Within DFT-HSE06, Ba3MgSb2O9 (space group P6_3/mmc) is found to have a total (electronic + ionic) dielectric constant of 19.2. When it is measured, the static permittivity is 21.5 (ceramic, at 5.1 GHz). Within r²SCAN0, wulfenite (PbMoO4) (space group I41/a) is found to have a bulk modulus B_0 of 78 GPa. In the lab, it shows a bulk modulus of 64 GPa (scheelite, single crystal, single-crystal x-ray diffraction up to 4 GPa).